{"formula": "CaTiN2", "sg": "I-42d", "xc": "MACE-MPA-0 (machine-learned potential)", "volume [Å³/atom]": 14.8, "lab value": "CaTiN2 (Pmmn): volume = 13.41 Å³/atom (293 K, diffraction)"}
{"formula": "Mn₃ZnGe₂", "sg": "P6/mmm, No. 191", "xc": "GGA-PBEsol", "remark": "without LO-TO splitting", "highest zone-center phonon [cm-1]": 336}
{"formula": "B8 MgTe", "case": "+4.5% isotropic strain within the (0001) plane", "xc": "r²SCAN", "hole mass (harmonic mean over directions) [m_e]": 0.301, "energy relative to the unstrained cell [meV/atom]": 33.25, "mean in-plane stress, positive in tension [GPa]": 4.216}
{"formula": "LuAg₂", "sg": "P6/mmm, No. 191", "case": "lattice fixed to that of LuIn₂", "xc": "r²SCAN", "mean distance to the nearest neighbour [Å]": 3.028, "mean distance from the Ag site to its 3 nearest neighbours [Å]": 2.877}
{"formula": "SnSSe", "sg": "P63mc", "case": "+3% biaxial strain in the (0001) plane", "xc": "DFT-LDA", "remark": "without LO-TO splitting", "highest zone-center phonon [cm-1]": 299}
{"formula": "Sr₆N₂BiP", "sg": "Fm3̄m, No. 225", "xc": "optB88-vdW", "calculated smallest direct gap [eV]": 0.235}
{"formula": "Hf₆CoSe₂", "sg": "P6̄2m, No. 189", "xc": "rVV10", "lowest optical phonon at the zone centre (negative if imaginary) [cm⁻¹]": 77.47}
{"formula": "AgCuZnGeTe₄", "sg": "I4̄, No. 82", "case": "+2% equibiaxial strain in (001), other strain components zero", "xc": "r²SCAN", "density of states within about 0.2 eV of the Fermi level [states/eV per atom]": 0.084, "energy relative to the unstrained cell [meV/atom]": 7.261, "mean in-plane stress, positive in tension [GPa]": 1.960}